DFT results

r2SCAN meta-GGA gives Föppl-structure lithium peroxide an electronic permittivity of 2.88, a lowest optical vibration of 136 cm⁻¹, a highest vibration at Γ, with the longitudinal shift of 835 cm⁻¹ and a polar coupling factor 1/ε∞ − 1/ε0 of 0.231. r2SCAN meta-GGA gives tetragonal cesium rubidium lutetium fluoride CsRb₂LuF₆ (#86) a formation energy of -3.55 eV per atom. In the lab, InOF (Fddd) shows a volume of 12.48 Å³/atom (diffraction). r2SCAN meta-GGA gives orthorhombic indium oxyfluoride (#70) a volume of 12.6 Å³ per atom. r2SCAN+rVV10, for the best-conducting or the mean polarisation gives Sc₂SnC MAX phase a photon energy at which transitions between bands give an ε2 of 1 for the best-conducting or the mean polarisation of 0.57 eV and an energy of the lowest plasmon for the best-conducting or the mean polarisation of 14.00 eV. r2SCAN+rVV10 predicts that CrSCl (Pmmn) (remark: the magnetic order is undecided) has a largest atomic moment of 2.76 μB, a magnetisation of 0.58 T and a lead of parallel spins over the best other order of 0.0 meV per magnetic atom. r2SCAN+rVV10 gives hexagonal Ca-Pb compound Ca₅Pb₃ (#193) a formation energy of -0.68 eV per atom. r2SCAN+rVV10 predicts that monoclinic lithium silver chloride Li₄AgCl₅ (#12) has a density of 2.97 g/cm³, an energy above competing phases of 19 meV/atom and a cohesive energy of 3.44 eV/atom. harmonic phonons (r2SCAN+U, with PBEsol+U's Born charges) predicts that orthorhombic lithium cobalt fluoride Li₃CoF₆ (#33) has a lowest optical phonon at Γ (negative if imaginary) by r2SCAN+U of 74 cm⁻¹, a highest phonon at Γ without the LO shift by r2SCAN+U of 620 cm⁻¹, a lowest phonon among the waves that double the cell (negative if imaginary) by r2SCAN+U of 49 cm⁻¹, a most imaginary phonon (negative, or 0 if there is none) by r2SCAN+U of 0 cm⁻¹, a top of the phonon spectrum by r2SCAN+U of 637 cm⁻¹ and a mean phonon frequency by r2SCAN+U of 310 cm⁻¹. r2SCAN+rVV10 gives hexagonal Ba-Cd-Sn compound Ba₄CdSn₆ (#187) a volume of 36.2 Å³ per atom. r2SCAN+rVV10 predicts that rhombohedral Pb₃InSe₃Cl (#160) has a computed least direct gap of 0.51 eV. r2SCAN+rVV10, from the optical spectrum gives hexagonal Hf₃N₂S (#194) a plasma energy of the free electrons of 3.36 eV. r2SCAN meta-GGA gives monoclinic cesium calcium tin oxide Cs₂CaSnO₄ (#13) a density of 5.80 g/cm³, an energy above competing phases of 118 meV/atom and a cohesive energy of 4.26 eV/atom. DFT (PBEsol) gives MoTc2Si (Fm-3m) a resistivity at 300 K of 30.9 μΩ cm. r2SCAN with the coupling to phonons predicts that tetragonal strontium palladium silicide SrPdSi₃ (#107) has a Sommerfeld coefficient γ in r2SCAN of 5.77 mJ/(mol K²). As measured, RbCdBr3 (Pnma) has a formation enthalpy of -727 kJ/mol (by solution calorimetry). r2SCAN+rVV10 predicts that orthorhombic rubidium cadmium bromide (#62) has a formation energy of -1.46 eV per atom. r2SCAN meta-GGA gives PbFCl-type lanthanum fluoride sulfide a change of the mean refractive index with pressure of 3.73 10⁻³ per GPa, a largest stress-optic coefficient of 12.91 per TPa, a largest acousto-optic figure of merit for longitudinal sound of 6.66 10⁻¹⁵ s³/kg and a largest Brillouin figure n⁷p²/ρv of 190.3 10⁻⁹ m² s/kg. r2SCAN meta-GGA gives tetragonal iridium beryllium silicide Ir₃Be₅Si (#107) a volume of 10.5 Å³ per atom. r2SCAN meta-GGA predicts that tetragonal calcium yttrium nickel hydride CaYNiH₅ (#107) has a resistivity at 300 K of a square wire 8 nm wide in r2SCAN of 19.6 μΩ cm. When HfSi2 (Cmcm) is measured, the plasma energy is 1.5 eV (Drude parameters from optical data collated by Nava et al.). r2SCAN meta-GGA predicts that C49 hafnium disilicide (#63) has a phonon-limited resistivity at 300 K along the best direction in r2SCAN of 12.09 μΩ cm, a ratio of the highest to the lowest resistivity by direction in r2SCAN of 3.06, a phonon-limited resistivity at 77 K by Ziman's formula of 1.76 μΩ cm, a rise of the phonon-limited resistivity with temperature at 300 K in r2SCAN of 0.402 % per K, a Drude lifetime of the electrons at 300 K in r2SCAN of 18.5 fs and a plasma energy in r2SCAN of 3.97 eV. r2SCAN+rVV10 predicts that RhIrI4Cl2 (C2) has a net magnetic moment of 0.00 μB per atom. r2SCAN+rVV10 gives CaAuAs (F-43m) a net magnetic moment of 0.00 μB per atom. r2SCAN+rVV10 gives Sr3Zn3As4 (I-43d) a net magnetic moment of 0.00 μB per atom. r2SCAN meta-GGA predicts that cubic rhodium iridium copper germanide RhIrCuGe (#216) has a density of 13.58 g/cm³, an energy above competing phases of 32 meV/atom, a cohesive energy of 5.33 eV/atom and a states at Fermi level of 0.31 per eV per atom. HSE06 hybrid DFT predicts that Ca2TiSiO6 (P21/c) has a computed band gap of 4.42 eV. Experimentally, CuGaS2 (I-42d) has a band gap of 2.4 eV (chalcopyrite). DD-r2SCANH with spin-orbit coupling gives chalcopyrite copper gallium disulfide (#122) a computed band gap of 2.24 eV. r2SCAN meta-GGA gives cubic strontium platinum phosphide SrPtP (#198) a spin polarisation of the current, negative for the minority spin of 0.0 %, a lowest plasma frequency of any direction of 1.38 eV, a highest plasma frequency of any direction of 1.38 eV, a resistivity times mean free path of 77.2 10⁻¹⁶ Ω m², a resistivity times mean free path, along the best axis of 77.2 10⁻¹⁶ Ω m² and a resistivity times mean free path, along the worst axis of 77.2 10⁻¹⁶ Ω m². r2SCAN, for the best-conducting or the mean polarisation gives tetragonal lithium nickel zinc silicide Li₆NiZn₂Si₃ (#119) an energy of the lowest plasmon for the best-conducting or the mean polarisation of 1.76 eV. r2SCAN+rVV10 predicts that orthorhombic Nb₂TeSI₂ (#44) has a density of 6.14 g/cm³, an energy above competing phases of 10 meV/atom and a cohesive energy of 4.50 eV/atom. HSE06 hybrid DFT predicts that rhombohedral Li₈GeO₆ (#148) has a computed band gap of 6.23 eV. HSE06 hybrid DFT gives SrCuAs (P63/mmc) a volume of 22.6 Å³ per atom. HSE06 hybrid DFT predicts that AgTiO(AsO4) (Pna21) has a computed band gap of 4.06 eV. DFT (PBEsol) predicts that orthorhombic Zr-Ga compound ZrGa₂ (#65) has a resistivity at 300 K of 19.8 μΩ cm.